First-principles data

Within DFT-PBE, Y2Sc4AlN7 in Imm2 is found to have a lattice parameter a of 3.233 Å, a unit-cell edge length b of 4.634 Å, a unit-cell edge length c of 22.69 Å, a density of 4.715 g/cc, an avg. NN distance rNN of 2.240 Å and an average distance d_avg from Y to the 6 nearest atoms of 2.340 Å. Ti2PdAu in Pmm2 was studied in DFT-PBEsol, where its lattice parameter a equals 2.760 Å, its unit-cell edge length b equals 4.617 Å and its unit-cell edge length c equals 4.901 Å. Hafnium at the bismuth position in demicheleite-(I) (bismuth sulfoiodide) in Pnma (1 of 8 replaced) was studied in r²SCAN+D3(BJ), where its lattice parameter a equals 8.579 Å, its unit-cell edge length b equals 4.167 Å, its unit-cell edge length c equals 10.59 Å, its average bond length at the dopant site (3 nearest neighbors) equals 2.428 Å and its relative change in volume per atom equals 1.475 %. Within DFT (LDA), ruthenium aluminide (RuAl) in P213 is found to have a lattice parameter a of 4.754 Å, a density of 7.916 g/cc, an avg. NN distance rNN of 2.432 Å and a minimum distance between any two atoms of 2.432 Å. Experiment gives RuAl (CsCl type (B2), Pm-3m) a density of 7.87 g/cm³ (theoretical density). Zn substituting for In (next to 1 In and 3 S) in In2SeS in P-6m2 (6.25% Zn) was studied in PBE+D3(BJ), where its lattice parameter a equals 3.946 Å, its unit-cell edge length c equals 15.98 Å, its average bond length at the dopant site (4 nearest neighbors) equals 2.448 Å and its relative change in volume per atom equals -2.000 %. Within DFT-r2SCAN, tellurium at the antimony position in Al4As3Sb in Pmm2 (1 of 4 replaced) is found to have a lattice parameter a of 4.092 Å, a unit-cell edge length b of 8.206 Å, a unit-cell edge length c of 5.798 Å, an average bond length at the dopant site (4 nearest neighbors) of 2.730 Å and a relative change in volume per atom of -0.292 %. Ga3AlP2As2 in Pm was studied in DFT-PBEsol, where its lattice parameter a equals 5.541 Å, its unit-cell edge length b equals 3.929 Å, its unit-cell edge length c equals 7.865 Å, its density equals 4.343 g/cc, its avg. NN distance rNN equals 2.378 Å and its angle between the a and c axes of the conventional cell equals 90.03 °. GaFeO3 in R32 was studied in DFT-PBE (remark: not the ground state), where its lattice parameter a equals 5.110 Å and its unit-cell edge length c equals 13.74 Å. Within DFT-r2SCAN, chlorine at the sulfur position in Pb3S2Se in I4/mmm (1 of 10 replaced) is found to have a lattice parameter a of 4.291 Å, a unit-cell edge length c of 18.19 Å, an average bond length at the dopant site (6 nearest neighbors) of 3.178 Å and a relative change in volume per atom of 1.071 %. W2S3Se in P3m1 was studied in PBE+D3(BJ), where its lattice parameter a equals 3.182 Å and its unit-cell edge length c equals 12.28 Å. Within DFT-PBEsol, silver(II,III) oxide (Ag3O4) in P21/c is found to have a lattice parameter a of 3.611 Å, a unit-cell edge length b of 9.169 Å, a unit-cell edge length c of 5.621 Å and an angle between the a and c axes of the conventional cell of 104.6 °. Experiment gives it a = 3.579, b = 9.208, c = 5.677 Å (X-ray diffraction, on the paper's own axes). Within DFT-PBE, AuGa in Pnma is found to have a lattice parameter a of 6.182 Å, a unit-cell edge length b of 3.716 Å and a unit-cell edge length c of 6.453 Å. As measured, it has a = 6.267, b = 3.421, c = 6.397 Å (diffraction, on the paper's own axes). Nitrogen at the oxygen position (site 2 of 6) in MgZnO2 in P3m1 (with 4.17% nitrogen) was studied in DFT-PBE, where its lattice parameter a equals 3.298 Å, its unit-cell edge length c equals 15.66 Å, its average bond length at the dopant site (4 nearest neighbors) equals 1.995 Å and its relative change in volume per atom equals 0.119 %. hexagonal gallium telluride was studied in PBE+D3(BJ), where its lattice parameter a equals 4.072 Å, its unit-cell edge length c equals 16.68 Å, its density equals 5.473 g/cc, its avg. NN distance rNN equals 2.563 Å and its average spacing between adjacent layers equals 8.338 Å. Measurements on GaTe (P63/mmc) find a = 4.06, c = 16.96 Å (GaS type). Measurements on GaTe (monoclinic, C2/m) find a density of 5.44 g/cm³. Zinc at the indium position in MAX-phase Zr2InN (1 of 8 replaced) was studied in DFT-PBEsol, where its lattice parameter a equals 3.266 Å, its unit-cell edge length c equals 14.68 Å, its average bond length at the dopant site (12 nearest neighbors) equals 3.158 Å and its relative change in volume per atom equals -0.665 %. Niobium at the tantalum position in TaV4Cr in F-43m (1 of 4 replaced) was studied in DFT-PBE, where its lattice parameter a equals 6.992 Å, its average bond length at the dopant site (16 nearest neighbors) equals 2.935 Å and its relative change in volume per atom equals 0.114 %. Germanium at the gallium position (site 1 of 2) in In2Ga2Se3Te in P3m1 (with 25% germanium) was studied in PBE+D3(BJ), where its lattice parameter a equals 4.005 Å, its unit-cell edge length c equals 16.50 Å, its average bond length at the dopant site (4 nearest neighbors) equals 2.585 Å and its relative change in volume per atom equals 1.318 %. Zr2CN in R-3m was studied in DFT-PBEsol, where its lattice parameter a equals 3.263 Å and its unit-cell edge length c equals 16.01 Å. Nitrogen at the oxygen position in ReO3-type tungsten(VI) oxide (with 16.7% nitrogen) was studied in DFT-r2SCAN, where its lattice parameter a equals 3.836 Å, its average bond length at the dopant site (2 nearest neighbors) equals 1.953 Å and its relative change in volume per atom equals 2.253 %. Within DFT-PBEsol, tin at the aluminum position (site 3 of 3) in InAl3O6 in R3 (1 of 12 replaced) is found to have a lattice parameter a of 5.039 Å, a unit-cell edge length c of 13.44 Å, an average bond length at the dopant site (6 nearest neighbors) of 2.077 Å and a relative change in volume per atom of 3.931 %. Pt4SSe3Te4 in P3m1 was studied in PBE+D3(BJ), where its lattice parameter a equals 3.898 Å and its unit-cell edge length c equals 19.48 Å. Within DFT-PBEsol, barium zincate (BaZnO2) in P3121 is found to have a lattice parameter a of 5.879 Å, a unit-cell edge length c of 6.717 Å, a density of 5.815 g/cc, an avg. NN distance rNN of 2.105 Å and a minimum distance between any two atoms of 1.922 Å. In experiments on BaZnO2 (P3121), a = 5.927 Å (hexagonal, distorted low-quartz type). Chlorine at the tellurium position in cadmium telluride (CdTe) (1 of 16 replaced) was studied in DFT-PBE, where its lattice parameter a equals 6.602 Å, its average bond length at the dopant site (4 nearest neighbors) equals 2.932 Å and its relative change in volume per atom equals 0.363 %. Within DFT-PBEsol, WCr2Si6 in C222 is found to have a lattice parameter a of 4.480 Å, a unit-cell edge length b of 7.711 Å and a unit-cell edge length c of 6.415 Å. A two-dimensional (2D) nanosheet of InGaS2 was studied in DFT-PBEsol, where its lattice parameter a equals 3.694 Å, its avg. NN distance rNN equals 2.427 Å, its thickness excluding van der Waals radii equals 4.920 Å and its average distance d_avg from Ga to the 4 nearest atoms equals 2.431 Å. Within DFT-PBEsol, B1 rubidium hydride is found to have a lattice parameter a of 5.907 Å, a density of 2.787 g/cc, an avg. NN distance rNN of 2.953 Å and a minimum distance between any two atoms of 2.953 Å. As measured, it has a = 6.05 Å (rock salt) and a density of 2.65 g/cm³ (B1). In substituting for Cd (site 2 of 5) in Cd5ZnS5Se in P3m1 (1 in 20) was studied in DFT-r2SCAN, where its lattice parameter a equals 4.129 Å, its unit-cell edge length c equals 20.43 Å, its average bond length at the dopant site (4 nearest neighbors) equals 2.570 Å and its relative change in volume per atom equals 0.713 %. Within DFT-PBEsol, Hg substituting for In in ScInGa2O6 in R3 (1 in 4) is found to have a lattice parameter a of 5.230 Å, a unit-cell edge length c of 13.90 Å, an average bond length at the dopant site (6 nearest neighbors) of 2.296 Å and a relative change in volume per atom of 0.766 %. Within DFT-PBEsol, Mg2SnSiN4 in I-4 is found to have a lattice parameter a of 4.711 Å and a unit-cell edge length c of 8.798 Å. Hg2Zn4Se5Te in P3m1 was studied in DFT-r2SCAN, where its lattice parameter a equals 4.148 Å and its unit-cell edge length c equals 20.80 Å. Within DFT-PBE, chlorine at the oxygen position (5-fold site) in BaBe3O4 in P-62c (1 of 32 replaced) is found to have a lattice parameter a of 4.693 Å, a unit-cell edge length c of 9.477 Å, an average bond length at the dopant site (2 nearest neighbors) of 2.088 Å and a relative change in volume per atom of 2.657 %. Within DFT-r2SCAN, YAl3O6 in R3 is found to have a lattice parameter a of 5.019 Å and a unit-cell edge length c of 13.18 Å.